Task: estimate the DFT-LDA result for YNiSb (F-43m).
Answer: mean atomic volume 19.9 Å^3/atom
Measurements on it find a volume of 20.96 Å³/atom (diffraction).